DFT results

Within DFT (PBEsol), cubic Ag3Pd in Pm-3m, No. 221 is found to have a mean atomic volume of 16.1 A^3/atom.
RuNi3Al4 in P4/mmm was studied in vdW-DF-cx, where its mean atomic volume equals 12.3 A^3/atom.
rhombohedral Ga5InB2Sb8 in R3m, No. 160 was studied in DFT (r2SCAN), where its mean atomic volume equals 26.9 A^3/atom.
Within SevenNet-l3i5+D3(BJ) (machine-learned potential), orthorhombic Nb2TaP3 in Imm2, No. 44 is found to have a mean atomic volume of 15.5 A^3/atom.
tetragonal ordered Mg0.8Cd0.2S in I-4m2, No. 119 was studied in DFT-LDA, where its mean atomic volume equals 22.2 A^3/atom.
Within DFT (r2SCAN), HfIrCu in Cmcm (-0.75% biaxial strain in the (010) plane) is found to have a mean atomic volume of 16.0 A^3/atom.
hexagonal AuZrGe in P-6m2, No. 187 was studied in r2SCAN+SOC, where its mean atomic volume equals 18.3 A^3/atom.
trigonal Cd3MgS3Se in P3m1, No. 156 (at 1 GPa) was studied in hybrid DFT (HSE06), where its mean atomic volume equals 25.2 A^3/atom.
tetragonal MgKRbH4 in I4mm, No. 107 (at 20 GPa) was studied in DFT (PBEsol), where its mean atomic volume equals 10.9 A^3/atom.
Within HSE03, trigonal In3Rh2 in P-3m1, No. 164 (at 16 GPa) is found to have a mean atomic volume of 17.3 A^3/atom.
Within r2SCAN+D3(BJ)-ATM, monoclinic AlCdCuTe3 in Cm, No. 8 is found to have a mean atomic volume of 29.4 A^3/atom.
monoclinic ordered InSe0.25S0.75 in Cm, No. 8 (-1% biaxial strain in the (100) plane) was studied in HSE06+D3(BJ), where its mean atomic volume equals 25.8 A^3/atom.
Within PET-MAD-S 1.6 (machine-learned potential), tetragonal Hf2Ge in I4/mcm, No. 140 (+1% uniaxial strain along [110]) is found to have a mean atomic volume of 19.2 A^3/atom.
cubic Rh2Zn in Fd-3m, No. 227 was studied in hybrid DFT (HSE06), where its mean atomic volume equals 15.0 A^3/atom.
ZrRuPtZn in Pmmm was studied in r2SCAN+rVV10, where its mean atomic volume equals 15.4 A^3/atom.
Within DFT-LDA, rhombohedral B3N2As in R32, No. 155 is found to have a mean atomic volume of 12.7 A^3/atom.
rhombohedral Zn2RhBa in R3m, No. 160 was studied in SOGGA11, where its mean atomic volume equals 25.7 A^3/atom.
Within DFT (r2SCAN), cubic MnYF6 in Fm-3m, No. 225 is found to have a mean atomic volume of 17.1 A^3/atom.
solid hydrogen peroxide (HO) (at 2 GPa) was studied in MACE-MPA-0+D3(BJ) (machine-learned potential), where its mean atomic volume equals 7.9 A^3/atom. In experiments on HO (P41212) at ambient pressure, the volume is 8.24 Å³/atom (diffraction).
Al7As2Sb5 in R3m was studied in DFT (PBEsol), where its mean atomic volume equals 27.3 A^3/atom.
Within MS0, trigonal Pd2LaBaP2 in P-3m1, No. 164 is found to have a mean atomic volume of 22.6 A^3/atom.
WP2 in Immm was studied in hybrid DFT (HSE06), where its mean atomic volume equals 14.7 A^3/atom. As measured, WP2 (Cmc21) has a volume of 14.64 Å³/atom (diffraction).
Within DFT-LDA, ZnCd2Al2Se6 in P1 is found to have a mean atomic volume of 25.2 A^3/atom.
Within MACE-MPA-0 (machine-learned potential), trigonal ZrTa5C3 in P3m1, No. 156 is found to have a mean atomic volume of 14.2 A^3/atom.